Calculated properties

AgMnPO4 (P-1) / r²SCAN / net spin moment 0.0 Bohr magnetons per atom
Cs2LiLaF6 (Fm-3m) / r²SCAN / E_form -3.5 eV per atom
Ta2WCo9 (R3m) / r²SCAN (remark: doubtful: it includes the strain energy of another functional's geometry) / E_form 0.0 eV per atom
SbNbS4 (P-6m2) / LDA / minimum optical phonon frequency ω_min at the Γ point (imaginary modes negative) 28.79 cm^-1
RuCoNi2Al4 (R-3m), +0.8% biaxial strain in the (0001) plane / LDA / net spin moment 0.0 Bohr magnetons per atom
NbMo3N4 (P-6m2), P-6m2 order with 12% unlike pairs / r²SCAN / mass per unit volume 8.887 g/cc / mean nearest-neighbour distance 2.184 Å / a-axis length 2.871 Å / length of lattice vector c 22.86 Å
ZrFeH2 (Cmmm), on the lattice of TiFeH2 / PBE / mean nearest-neighbour distance 1.844 Å / mean distance d_avg of the 7 nearest atoms from the Zr site 2.076 Å
La2TiCoO6 (Fm-3m), at 8 GPa / TPSS / DOS near EF (about ±0.2 eV) 0.227 states/eV per atom / spin polarisation of the electronic states near the Fermi level 99.98 % / maximum site-projected spin moment 0.925 μB [measured: La2TiCoO6 (P21/c) at ambient pressure: ordered moment = 2.88 μB (for Co, 1.5 K, neutron powder diffraction)]
ReSSe (P6_3mc) / LDA (VWN) / DOS near EF (about ±0.2 eV) 0.719 states/eV per atom
Pb3Si2C3 (Amm2) / PW91 / calculated band-gap energy 0.0 eV
Ge4SSe3 (Pm) / HSE06@PBE / calculated band-gap energy 1.2 eV [measured: GeS0.25Se0.75 (alloy, Pnma): band gap = 1.27 eV (nanostructure, diffuse reflectance)]
ZnInAlO4 (Imma) / MACE-MPA-0+D3(BJ) (machine-learned potential) / arithmetic mean of the Voigt and Reuss shear moduli 74.64 GPa / Hill Young's modulus EH 195.1 GPa / polycrystalline Poisson's ratio ν (Hill average) 0.307 / longitudinal wave velocity of the polycrystalline aggregate 6.862 km s⁻¹ / polycrystalline transverse sound velocity 3.621 km s⁻¹ / Debye temperature from elastic constants 537.1 K